DFT results

crystal; symmetry; case; functional; remark; result; experimental value
cubic BaTiO3; -; -; GW (G0W0 from PBE); -; computed energy gap 3.06 eV; band gap 3.41 eV (thermal gap from high-temperature equilibrium conductivity (above 600 C), conductivity minimum vs PO2)
CdO; F-43m; -2% biaxial strain in the (110) plane; MACE-MPA-0 (machine-learned potential); without LO-TO splitting; highest optical phonon frequency at Γ 330 cm⁻¹; unstrained CdO (rocksalt, Fm-3m): highest zone-centre phonon 262 cm⁻¹ (infrared measurements)
cubic NbN; No. 216; on the lattice of HfN; LDA; -; electronic density of states near the Fermi level (within about 0.2 eV) 0.743 states/eV per atom; -
hexagonal Sn2CGe; No. 186; +2% biaxial strain in the (0001) plane, other dimensions held; optB86b-vdW; -; electronic density of states near the Fermi level (within about 0.2 eV) 0.190 states/eV per atom; -
SnSSe; C2/m; -1% uniaxial strain along [010]; PBE+D3(BJ); -; atomic volume 24.0 Å^3/atom; -
Hf3Nb5C2N6; Amm2; +2% biaxial strain in the (001) plane, other dimensions held; PET-OMAD-S (machine-learned potential); -; "ΔE vs. the undeformed cell 17.32 meV atom⁻¹; average in-plane stress (tensile positive) 12.10 GPa"; -
monoclinic AsP4TaO10; No. 7; -; MACE-MPA-0 (machine-learned potential); -; atomic volume 15.1 Å^3/atom; -
orthorhombic CoFePtNi; No. 47; -; r2SCAN+rVV10; doubtful: it includes the strain energy of another functional's geometry; formation enthalpy -0.22 eV atom⁻¹; -
cubic Ca2SbPSe6; No. 225; -; GGA-PBE; -; atomic volume 26.7 Å^3/atom; -
trigonal GaAlAs2; No. 156; -; GGA-PBEsol; without LO-TO splitting; highest optical phonon frequency at Γ 354 cm⁻¹; -
monoclinic SrYbMg4Bi4; No. 12; -; SevenNet-0 (machine-learned potential); -; bulk modulus 29 GPa; -
Ti3C2 MXene; P63/mmc; at 6 GPa; GFN1-xTB (tight binding); -; atomic volume 11.9 Å^3/atom; -
B1 MgO; -; -; rSCAN; -; relative energy vs. the wurtzite polymorph -112.9 meV atom⁻¹; -
hexagonal Na2V3S6Te; No. 189; +1.12% shear strain between [0001] and [1-100]; rev-vdW-DF2; -; electronic density of states near the Fermi level (within about 0.4 eV) 0.428 states/eV per atom; -
tetragonal YGaAl2N4; No. 111; on the lattice of InGaAl2N4; WC; -; computed minimum vertical band gap 2.796 eV; -
tetragonal KNaTa2O6; No. 123; -; r²SCAN; without LO-TO splitting; highest optical phonon frequency at Γ 885 cm⁻¹; -
cinnabar-type HgSe; -; -; GGA-PBEsol; doubtful; "mean clamped-ion dielectric constant 13.87; long-wavelength index of refraction (isotropic average) 3.725"; "HgSe (F-43m): refractive index 3.46 (at 589 nm); HgSe (cubic, F-43m): electronic permittivity 11"
tetragonal PtS; -; -; rev-vdW-DF2; -; lowest zone-centre optic mode frequency (negative when imaginary) 104.1 cm⁻¹; -
orthorhombic SrCaTi2O6; No. 63; +2% biaxial strain in the (001) plane; PBE0; -; computed energy gap 4.16 eV; -
triclinic Ge5SSe2Te2; No. 1; -; WC; doubtful: it includes the strain energy of another functional's geometry; formation enthalpy -0.17 eV atom⁻¹; -
TiSnSe4; -; isolated sheet, on the lattice of HfSnSe4; LDA; -; "mean NN distance 2.581 angstrom; thickness between the outermost atoms 3.047 angstrom; average Ti-site bond length (6 nearest neighbors) 2.560 angstrom"; -
SrSnHf2O6; Pmm2; -; GGA-PBEsol; -; orientationally averaged effective hole mass (harmonic average) 0.711 m_e; -
PtAu; R-3m; -; PET-MAD-S 1.6 (machine-learned potential); -; "polycrystalline shear modulus in the Voigt-Reuss-Hill approximation 35.24 GPa; polycrystalline Young's modulus (Hill) 99.34 GPa; elastic stiffness c11 267.5 GPa; elastic stiffness c12 158.2 GPa; elastic stiffness c13 146.0 GPa; elastic stiffness c33 221.3 GPa"; -
orthorhombic HfZrO4; No. 65; -; RPBE; -; computed minimum vertical band gap 3.553 eV; -